DFT results

[GGA-PBE] Al2SeS [Pmn2_1], under uniaxial strain of -0.5% in the [001] direction (remark: without LO-TO splitting): highest zone-center phonon = 459 cm-1
[GGA-PBEsol] GeS, sheet, on the lattice of GeSe: ionization potential = 5.14 eV
[GGA-PBE] RhRu [C2/m]: formation energy = 0.04 eV/atom
[GGA-PBEsol] Cs6OCl4 [R-3c]: computed band gap = 2.26 eV
[vdW-DF] MnCrP2S6 [C2]: density of states within about 0.2 eV of the Fermi level = 0.434 states/eV per atom, spin polarisation near the Fermi level = 51.83 %, largest spin moment on one atom = 4.265 μB
[PBE+D3(BJ)] 1T-SnSe2 [P-3m1]: volume = 25.6 Å³/atom [experimental value: volume = 25.74 Å³/atom (diffraction)]
[DFT-LDA] Al3B5N8 [Pmm2], under 3 GPa: volume = 9.2 Å³/atom
[AM05] Ti2YSi2Sb [P4mm], under 2 GPa: density of states within about 0.2 eV of the Fermi level = 0.884 states/eV per atom
[revTPSS] B7N6Sb [I-4m2]: density of states within about 0.4 eV of the Fermi level = 0.077 states/eV per atom
[PET-OMat-S (machine-learned potential)] Ti2NbN3 [P-3m1], +2.4% biaxial strain in the (0001) plane: volume = 10.3 Å³/atom
[WC] Hf3V3Al6C10 [P-3m1]: computed band gap = 0.00 eV
[GW (G0W0 from PBE)] Pb2SSe [P4mm]: computed band gap = 0.46 eV [experimental value: PbS0.5Se0.5 (alloy, Fm-3m): band gap = 0.33 eV (300 K)]
[GGA-PBEsol] HfZr4O10 [R-3m]: computed band gap = 3.28 eV
[GGA-PBE] TiHfSi2O8 [I-4m2], +1.2% (001) biaxial strain (remark: doubtful): electron effective mass = 3.73 m_e
[DFT-LDA] WAsBr [P-6m2] (remark: doubtful: it includes the strain energy of another functional's geometry): formation energy = 0.07 eV/atom
[GW (G0W0 from LDA)] PbFCl-type SrFCl, under uniaxial strain of +3% in the [100] direction: computed band gap = 8.95 eV
[PBE+D3(BJ)] HfSnS2Se2 [P3m1]: bulk modulus = 35 GPa
[DFT-LDA] Ca2YInSe5 [Cmc21]: electron effective mass = 0.21 m_e
[MACE-MPA-0+D3(BJ) (machine-learned potential)] HgCdSe2 [Pmn2_1]: volume = 29.3 Å³/atom
[MACE-MPA-0+D3(BJ) (machine-learned potential)] Mg7SiN6 [Ibam], -0.8% (001) biaxial strain: energy relative to the unstrained cell = 1.088 meV/atom, mean in-plane stress, positive in tension = -1.973 GPa
[PET-OMAD-S+D3(BJ) (machine-learned potential)] HfSnS4 [P-3m1], same cell size and shape as SnPtS4 (remark: doubtful: it relaxed to a cell whose proportions differ from the given one's by over 8%): lowest optical phonon at the zone centre (negative if imaginary) = 66.53 cm⁻¹
[GGA-PBEsol] 4H-SiC [P63mc]: electron effective mass = 0.35 m_e [experimental value: electron mass = 0.36 m_e (4H, conductivity)]
[MACE-MPA-0 (machine-learned potential)] Sc5PtSb3 [P63/mcm] (remark: without LO-TO splitting): highest zone-center phonon = 227 cm-1
[revTPSS] VNbTiN3 [C2/m] (remark: doubtful: it includes the strain energy of another functional's geometry): energy relative to the Imm2 order = -2.623 meV/atom